{"compound": "Ta4SnC2As", "space_group": "#187", "system": "+0.8% biaxial strain in the (0001) plane", "method": "PBEsol", "electronic density of states near the Fermi level (within about 0.2 eV) [states/eV per atom]": 0.403, "strain-induced change in total energy [meV/atom]": 1.383, "half-trace of the in-plane stress tensor (compression negative) [GPa]": 1.629}
{"compound": "VTiSe3Te", "space_group": "#8", "method": "rev-vdW-DF2", "spin polarization ratio near the Fermi energy [%]": 47.81, "largest atomic spin magnetic moment [Bohr magnetons]": 1.087}
{"compound": "AgReO4", "space_group": "#110", "method": "MACE-MPA-0+D3(BJ) (machine-learned potential)", "formation energy [eV per atom]": -1.42, "experiment": "AgReO4 (I41/a): formation enthalpy = -176 kcal/mol (298 K)"}
{"compound": "PtPd3P", "space_group": "C2/m", "system": "+2% biaxial strain in the (001) plane", "method": "mBEEF", "electronic density of states near the Fermi level (within about 0.2 eV) [states/eV per atom]": 0.413, "strain-induced change in total energy [meV/atom]": 12.50, "half-trace of the in-plane stress tensor (compression negative) [GPa]": 6.254}
{"compound": "Cu2CdHfSe4", "space_group": "Ama2", "method": "PBEsol", "volume per atom [Å3/atom]": 23.9}
{"compound": "Pb4MgS3Se2", "space_group": "#107", "method": "r2SCAN", "remark": "doubtful: the cell's symmetry or starting geometry may have kept it from a lower structure", "computed Eg (direct) [eV]": 1.039}
{"compound": "C12H11Cl3CoN6", "space_group": "#2", "system": "at 0.5 GPa", "method": "r2SCAN+SOC", "net magnetization [Bohr magnetons per atom]": 0.09}
{"compound": "ScTiZr6", "space_group": "P-6m2", "method": "PET-OMat-S (machine-learned potential)", "C44 [GPa]": 34.63, "VRH Poisson's ratio": 0.291, "polycrystalline P-wave velocity [km/s]": 4.938, "S-wave velocity of the polycrystalline material [km/s]": 2.682, "Debye characteristic temperature from elastic data [K]": 315.1}
{"compound": "CaLa2Ag6", "space_group": "#191", "system": "-1.6% uniaxial strain along [11-20]", "method": "PBEsol", "electronic density of states near the Fermi level (within about 0.2 eV) [states/eV per atom]": 0.785, "strain-induced change in total energy [meV/atom]": 0.842, "applied uniaxial stress (σ > 0 for tension) [GPa]": -0.782}
{"compound": "Hf2TiCrN4", "space_group": "#25", "system": "-0.8% biaxial strain in the (100) plane", "method": "LDA", "electronic density of states near the Fermi level (within about 0.2 eV) [states/eV per atom]": 0.399, "spin polarization ratio near the Fermi energy [%]": 2.29, "largest atomic spin magnetic moment [Bohr magnetons]": 1.712}
{"compound": "stannite-type Cu2ZnGeSe4", "system": "-1% biaxial strain in the (100) plane", "method": "PBEsol", "volume per atom [Å3/atom]": 21.2, "experiment": "unstrained Cu2ZnGeSe4 (I-42m): volume = 21.73 Å³/atom (diffraction)"}
{"compound": "Hf2BiAs", "space_group": "#166", "method": "HSE06", "remark": "without LO-TO splitting", "highest optical phonon frequency at Γ [cm^-1]": 248}
{"compound": "LuWN3", "space_group": "R3c", "method": "PET-OMat-S (machine-learned potential)", "volume per atom [Å3/atom]": 12.2}
{"compound": "TiSi2-type TiGe2", "system": "+2% uniaxial strain along [100]", "method": "PBEsol", "volume per atom [Å3/atom]": 15.7, "experiment": "unstrained TiGe2 (Fddd): volume = 15.97 Å³/atom (diffraction)"}
{"compound": "wurtzite-stannite MgCu2SiS4", "system": "+1% biaxial strain in the (001) plane", "method": "PBEsol", "volume per atom [Å3/atom]": 18.5, "experiment": "unstrained MgCu2SiS4 (Pmn21): volume = 18.83 Å³/atom (293 K, diffraction)"}
{"compound": "Mn6CN2", "space_group": "#162", "system": "at 10 GPa", "method": "r2SCAN", "remark": "doubtful", "orbital contribution to the magnetic moment of the most magnetic element [Bohr magnetons]": 0.016}
{"compound": "TiRh4Zn2Ge", "space_group": "#123", "system": "P4/mmm order with 33% unlike pairs", "method": "r2SCAN", "volume per atom [Å3/atom]": 13.6}
{"compound": "MgCdSe2", "space_group": "#38", "system": "+0.5% biaxial strain in the (100) plane", "method": "vdW-DF-cx", "volume per atom [Å3/atom]": 28.4}
{"compound": "Li3PdGa3Sn2", "space_group": "P-62m", "method": "mBEEF", "computed energy gap [eV]": 0.00}
{"compound": "CrNi8", "space_group": "I4/mmm", "method": "PET-OMat-S (machine-learned potential)", "Voigt–Reuss–Hill shear modulus [GPa]": 96.03, "VRH Young's modulus [GPa]": 247.5, "C11 [GPa]": 348.1, "C12 [GPa]": 78.92, "C13 [GPa]": 158.1, "C33 [GPa]": 271.4}
{"compound": "AgTi4", "space_group": "#166", "method": "r2SCAN", "electronic density of states near the Fermi level (within about 0.2 eV) [states/eV per atom]": 1.227}
{"compound": "Cd2Zn3S2Se3", "space_group": "#44", "method": "Stillinger-Weber (force field)", "B0 [GPa]": 67}
{"compound": "FeZn13", "space_group": "C2/m", "method": "PET-OMat-S (machine-learned potential)", "volume per atom [Å3/atom]": 14.7, "experiment": "volume = 14.66 Å³/atom (293 K, diffraction)"}
{"compound": "TiRhCoGe", "space_group": "#160", "system": "+1.6% biaxial strain in the (0001) plane", "method": "PBEsol+DMFT", "largest persistent d-electron local moment in the paramagnet [Bohr magnetons]": 1.011, "largest instantaneous d-electron local moment [Bohr magnetons]": 1.575}